According to rev-vdW-DF2, SnGe (P-3m1) has a calculated band gap of 0.00 eV.
At the PBE+D3 level, a sheet of Sb4S3Se3 (P2/m) (1 layer) shows a calculated band gap of 0.55 eV. Measurements on Sb4S3Se3 (alloy, Pnma) find a band gap of 1.33 eV (nanostructure, optical absorption).
At the HSE06@PBE level, zinc-blende CdTe shows a calculated band gap of 1.26 eV. In the lab, it shows a band gap of 1.5 eV (bulk).
According to LDA, the (100) surface of Ti4CN (C2/m) (13.4 Å film) has a calculated band gap of 0.00 eV.
According to PBE+D3(BJ), an isolated sheet of MoWS3Se (Pm) (2 layers thick) has a calculated band gap of 1.04 eV.
At the PBE0@PBE level, GaAlIn3N5 (Cm) shows a calculated band gap of 2.04 eV.
At the HSE06@PBE level, the (11-20) surface of GeSi2 (P-3m1) (3.9 Å film, hydrogen-capped) shows a calculated band gap of 2.78 eV.
According to PW91, the Al2Ni (001) surface (Immm) (4.0 Å thick) has a calculated band gap of 0.00 eV.
At the HSE06@PBE level, NbTaTl6Se8 (P-43m) shows a calculated band gap of 2.62 eV.
At the PBEsol level, Cu2HgI4 (P-42m) shows a calculated band gap of 0.37 eV. In the lab, Cu2HgI4 (I-42m) shows a band gap of 1.96 eV (film, optical measurement).
According to PBE+rVV10L, an isolated sheet of As2Se3 (C2/m) (3 layers thick) has a calculated band gap of 0.67 eV. As measured, bulk As2Se3 (amorphous) has an optical gap of 1.76 eV (298 K, Tauc gap).
At the LDA level, Ca4SeS3 (Pm-3m) shows a calculated band gap of 2.00 eV.
At the HSE06 level, chalcopyrite InCuS2 shows a calculated band gap of 1.23 eV. When it is measured, the band gap is 1.5 eV (tetragonal, direct).
According to PBE, sphalerite-type CdSe has a calculated band gap of 0.50 eV. Measurements on it find a band gap of 1.7 eV (sphalerite, 300 K, direct).
At the PBEsol+U level, Ti2SrBaO6 (Fm-3m) shows a calculated band gap of 2.11 eV. When Ba0.5Sr0.5TiO3 (alloy, Pm-3m) is measured, the optical gap is 3.96 eV (film).
According to PBEsol, the CoNaO2 (010) surface (Pmmn) (6.5 Å thick) has a calculated band gap of 0.00 eV.
According to RPBE, a thin film exposing the (010) face of TiHfSi2 (thickness: approx. 10 Å, indexing: ordered cell, substitution: Zr for outermost Hf) has a calculated band gap of 0.00 eV.
According to PBEsol, the GaInNAs (11-20) surface (P3m1) (7.5 Å thick) has a calculated band gap of 0.57 eV.
At the HSE06@PBE level, the AlGa3As4 (010) surface (Cm) (4.1 Å thick) shows a calculated band gap of 2.29 eV. In experiments on Ga0.75Al0.25As (alloy, F-43m), the band gap is 1.81 eV (film, 300 K, direct, reflectivity).
According to HSE06@PBE, the YNa3Cl6 (11-20) surface (R-3) (10.5 Å thick) has a calculated band gap of 5.93 eV.
At the LDA (VWN) level, a (001) film of ScSb (about 12 Å thick) shows a calculated band gap of 0.00 eV.
At the HSE06 level, an isolated sheet of MoWTe3S shows a calculated band gap of 1.56 eV.
At the revPBE+D3(BJ) level, an isolated sheet of BiSbSe3 shows a calculated band gap of 0.69 eV.
According to HSE06, an isolated sheet of Sn3H (outermost H replaced by Br) has a calculated band gap of 0.00 eV.